{"compound": "Ba3Y2O5F2", "space_group": "I4/mmm", "method": "DFT-r2SCAN", "average volume per atom [Å^3/atom]": 18}
{"compound": "BaZrO3", "space_group": "P63/mmc", "method": "DFT-r2SCAN", "average volume per atom [Å^3/atom]": 15, "observed": "BaZrO3 (Pm-3m): volume 14.73 Å³/atom (diffraction)"}
{"compound": "Dy10GeSi9O34", "space_group": "Cm", "method": "DFT-r2SCAN", "mass density [g/cm^3]": 5.79}
{"compound": "Cs7AsTe2", "space_group": "P21/m", "method": "r2SCAN+rVV10", "ΔH_f [eV atom⁻¹]": -0.9}
{"compound": "HoScOs4", "space_group": "P63mc", "method": "DFT-r2SCAN", "average volume per atom [Å^3/atom]": 17}
{"compound": "LiNi5Sn3", "space_group": "P63/mcm", "method": "DFT-r2SCAN", "B_0 [GPa]": 135}
{"compound": "Ca4YNi8Si2", "space_group": "I41/a", "method": "DFT-r2SCAN", "magnetization M [μ_B/atom]": 0.0}
{"compound": "Cd15ZnSe16S16", "space_group": "P1", "method": "G0W0 with spin-orbit coupling", "theoretical energy band gap [eV]": 1.9}
{"compound": "HfSnS4", "space_group": "P2/m", "method": "HSE06+D3", "magnetization M [μ_B/atom]": 0.0}
{"compound": "AcTaO4", "space_group": "Cmc21", "method": "DFT-r2SCAN", "B_0 [GPa]": 147}
{"compound": "KSe2", "space_group": "Fmmm", "method": "r2SCAN+rVV10", "ΔH_f [eV atom⁻¹]": -0.7}
{"compound": "ErTmAu2", "space_group": "Fm-3m", "method": "phonons alone in r2SCAN, at 300 K", "r2SCAN electron mean free path at room temperature [nm]": 5.3}
{"compound": "Hf3Sn5O16", "space_group": "C2", "method": "r2SCAN+rVV10", "B_0 [GPa]": 199}
{"compound": "ZrMnGe", "space_group": "P-62m", "system": "(20-21) surface", "method": "DFT-r2SCAN", "work function φ [eV]": 4.0}
{"compound": "MgHf2N3F", "space_group": "R-3m", "method": "r2SCAN+rVV10", "magnetization M [μ_B/atom]": 0.0}
{"compound": "Cs3K(TeO3)2", "space_group": "P-3m1", "method": "r2SCAN+rVV10", "m_e* [m₀]": 1.47}
{"compound": "Ni2CuSn(1 1 0)", "space_group": "Fm-3m", "method": "DFT-r2SCAN", "remark": "on (110), nearest to Ni", "dissociative adsorption barrier of gas-phase H2 (r2SCAN) [eV]": 0.11}
{"compound": "AcTa2Ru3", "space_group": "P4/mmm", "method": "DFT-r2SCAN", "surface energy of the most stable facet and termination [J/m²]": 0.37, "work function of the most stable termination of the lowest-energy surface [eV]": 2.02}
{"compound": "MgSc2HfTe6", "space_group": "Fdd2", "method": "r2SCAN+rVV10", "theoretical direct band gap [eV]": 0.40}
{"compound": "Ba2Gd2Co6B6Br", "space_group": "Amm2", "method": "DFT-r2SCAN", "average volume per atom [Å^3/atom]": 15}
{"compound": "rock-salt MnO", "space_group": "Fm-3m", "method": "DFT-r2SCAN", "average volume per atom [Å^3/atom]": 11, "observed": "volume 10.97 Å³/atom (diffraction)"}
{"compound": "TlF", "space_group": "Pm-3m", "method": "DFT-r2SCAN", "theoretical direct band gap [eV]": 2.21}
{"compound": "Zr2TiN(0 1 1)", "space_group": "Immm", "method": "DFT-r2SCAN", "E_surf [J/m²]": 2.2}
{"compound": "Li31MnO8SCl15", "space_group": "P4mm", "method": "DFT-r2SCAN", "mass density [g/cm^3]": 2.14, "formation energy with respect to competing phases [meV per atom]": 38, "E_coh [eV atom⁻¹]": 3.70}